{"formula": "KNaGeF6", "sg": "F-43m, no. 216", "case": "ε_biax = -0.5% in the (001) plane", "xc": "PBE", "volume [Å3/atom]": 15.7}
{"formula": "GeSi2", "sg": "C2/m, no. 12", "xc": "r²SCAN", "volume [Å3/atom]": 21.0}
{"formula": "Si2GeN4", "sg": "P21/m, no. 11", "case": "+2% [010] uniaxial strain", "xc": "PET-OMAD-S+D3(BJ) (machine-learned potential)", "volume [Å3/atom]": 11.1}
{"formula": "chromium manganese telluride CrMnTe2", "sg": "Pmma, no. 51", "case": "optimized starting from Pmc2_1", "xc": "MACE-MPA-0 (machine-learned potential)", "remark": "doubtful: it relaxed to a cell whose proportions differ from the given one's by over 8%", "volume [Å3/atom]": 23.6}
{"formula": "tin cadmium oxide SnCdO2", "sg": "Cmc21, no. 36", "xc": "LDA", "remark": "doubtful: it relaxed to a cell whose proportions differ from the given one's by over 8%", "volume [Å3/atom]": 14.3}
{"formula": "calcium hafnium platinum oxide Ca2HfPtO6", "sg": "C2/m, no. 12", "xc": "PBE", "volume [Å3/atom]": 12.3}
{"formula": "GeBi3SbTe7", "sg": "P3m1, no. 156", "xc": "LDA", "volume [Å3/atom]": 31.0}
{"formula": "Zn2InVAs4", "sg": "I-4", "xc": "PBE", "volume [Å3/atom]": 24.4}
{"formula": "tantalum niobium phosphide TaNbP2", "sg": "P-6m2, no. 187", "xc": "LDA", "volume [Å3/atom]": 15.3}
{"formula": "lead zinc telluride PbZnTe2", "sg": "R-3m, no. 166", "case": "pressure: 3 GPa", "xc": "LDA", "volume [Å3/atom]": 26.2}
{"formula": "TiW intermetallic", "sg": "P21/m, no. 11", "case": "ε_biax = +1% in the (001) plane", "xc": "PET-MAD-S 1.6 (machine-learned potential)", "volume [Å3/atom]": 16.3}
{"formula": "hexagonal delafossite ScCuO2", "case": "ε_biax = -2.4% in the (10-10) plane", "xc": "PBEsol", "volume [Å3/atom]": 12.2, "observed": "unstrained ScCuO2 (P63/mmc): volume = 12.77 Å³/atom (100 K, diffraction)"}
{"formula": "MgZn2O3", "sg": "P3m1", "case": "-1.2% biaxial strain in the (0001) plane", "xc": "PET-MAD-S 1.6 (machine-learned potential)", "volume [Å3/atom]": 11.7}
{"formula": "indium aluminum nitride InAlN2", "sg": "P3m1, no. 156", "xc": "RPBE", "volume [Å3/atom]": 13.4}
{"formula": "ZrTi3Si3Ge", "sg": "Pm, no. 6", "case": "ε_biax = +3.6% in the (001) plane", "xc": "PET-OMat-S (machine-learned potential)", "volume [Å3/atom]": 16.7}
{"formula": "PbSb", "sg": "I-4m2", "xc": "rSCAN", "volume [Å3/atom]": 31.2}
{"formula": "Ge2Ga2Te5", "sg": "P-3m1", "xc": "LDA", "volume [Å3/atom]": 25.8}
{"formula": "TiWCN", "sg": "P3m1, no. 156", "case": "-2% [0001] uniaxial strain", "xc": "PBEsol", "volume [Å3/atom]": 9.9}
{"formula": "PdTe2", "sg": "P-3m1", "case": "at 4 GPa", "xc": "PBE", "volume [Å3/atom]": 24.4, "observed": "PdTe2 (P-3m1) at ambient pressure: volume = 23.90 Å³/atom (113 K, diffraction)"}
{"formula": "CuAu-ordered GaInSb2", "case": "pressure: 1.5 GPa", "xc": "PBEsol", "volume [Å3/atom]": 30.6}
{"formula": "In", "sg": "I-43m", "xc": "MACE-MPA-0 (machine-learned potential)", "volume [Å3/atom]": 27.8, "observed": "In (I4/mmm): volume = 26.02 Å³/atom (diffraction)"}
{"formula": "CsRbBiTlCl6", "sg": "F-43m, no. 216", "xc": "PET-MAD-S 1.6 (machine-learned potential)", "volume [Å3/atom]": 36.8}
{"formula": "indium gallium aluminum antimonide InGaAlSb3", "sg": "Cm, no. 8", "xc": "PBE", "volume [Å3/atom]": 32.2}
{"formula": "Ni2CuSn intermetallic", "sg": "R3m, no. 160", "case": "ε_biax = +1% in the (0001) plane", "xc": "PBEsol", "volume [Å3/atom]": 13.0, "observed": "unstrained Ni2CuSn (Fm-3m): volume = 13.05 Å³/atom (diffraction)"}